cubic IrBiSe [P213]
functional: HSE06+D3
formation energy: -0.48 eV/atom

monoclinic Sc2O5S [P21/c]
functional: r²SCAN
formation energy: -2.88 eV/atom

rhombohedral InBa [R-3m]
functional: r2SCAN+rVV10
formation energy: -0.46 eV/atom

orthorhombic Cu2GeTeS2 [Imm2]
functional: r2SCAN+rVV10
formation energy: -0.30 eV/atom

monoclinic dilithium carbonate
functional: r²SCAN
formation energy: -2.02 eV/atom
experimental value: formation enthalpy = -1215.9 kJ/mol (298 K)

Tm2GeI2 [R-3m]
functional: r2SCAN+rVV10
formation energy: -1.40 eV/atom

corundum-type gallia, no spin
functional: r²SCAN
formation energy: -2.07 eV/atom
experimental value: Ga2O3 (C2/m): formation enthalpy = -1083.5 kJ/mol (298 K)

La3Ni4Ga7 [C2/m]
functional: r2SCAN+rVV10
formation energy: -0.57 eV/atom

trigonal Sr2BaBr6 [P-31m]
functional: r2SCAN+rVV10
formation energy: -2.39 eV/atom

trigonal VIn2Te4 [P-3m1]
functional: r2SCAN+rVV10
formation energy: -0.49 eV/atom

hexagonal Ti3Se3S [P63/m]
functional: r2SCAN+rVV10
formation energy: -1.48 eV/atom

SrCaMnO4 [I4mm]
functional: r²SCAN
formation energy: -2.78 eV/atom

rhombohedral MgAgCl3 [R-3]
functional: r2SCAN+rVV10
formation energy: -1.59 eV/atom

rhombohedral PdRh [R-3m]
functional: r²SCAN
formation energy: 0.04 eV/atom

orthorhombic calcium magnesium silicide (CaMgSi) [Pnma]
functional: GGA-PBEsol
formation energy: -0.47 eV/atom

monoclinic MoHfSb4 [Cm]
functional: HSE
formation energy: -0.28 eV/atom

tetragonal ordered Mg0.25Zn0.75O [I-42m]
functional: r2SCAN+rVV10
formation energy: -1.96 eV/atom

monoclinic NaMnSe2O8 [C2/m]
functional: r²SCAN
formation energy: -1.18 eV/atom

orthorhombic Rb2Te2 [Pbam]
functional: r2SCAN+rVV10
formation energy: -1.03 eV/atom

cubic PtNi6Sb [Fm-3m]
functional: GGA-PBEsol
formation energy: -0.12 eV/atom

monoclinic Al15BC8S8 [C2]
functional: r2SCANh
formation energy: -0.69 eV/atom

rhombohedral RbZn2BO3Cl2 [R32]
functional: HSE
formation energy: -1.98 eV/atom

orthorhombic OsPr3O7 [Cmcm]
functional: HSE
formation energy: -2.72 eV/atom

monoclinic sodium metazirconate (Na2ZrO3) [C2/m], no spin
functional: r²SCAN
formation energy: -2.81 eV/atom
experimental value: Na2ZrO3 (C2/c): formation enthalpy = -1686 kJ/mol (powder, 298.15 K, hydrofluoric-acid solution calorimetry)

orthorhombic GaIr2B [Cmcm]
functional: r²SCAN
formation energy: -0.33 eV/atom

RbSbB2O6 [Pmn21]
functional: HSE06+D3
formation energy: -2.12 eV/atom

triclinic PdCd4Ag7Ge4S16 [P1]
functional: r2SCANh
formation energy: -0.46 eV/atom

Zr6RuBi2 [P-62m]
functional: r²SCAN
formation energy: -0.45 eV/atom

Sr2SnSe4 [Ama2]
functional: r²SCAN
formation energy: -1.54 eV/atom

monoclinic SnBaO2 [P21/c]
functional: r2SCANh
formation energy: -2.19 eV/atom

hexagonal zinc telluride (ZnTe) [P63mc]
functional: r2SCAN+rVV10
formation energy: -0.53 eV/atom
experimental value: ZnTe (zincblende (B3), F-43m): formation enthalpy = -120 kJ/mol (298 K)

cubic MgCa3O [Pm-3m]
functional: r2SCAN+rVV10
formation energy: -1.27 eV/atom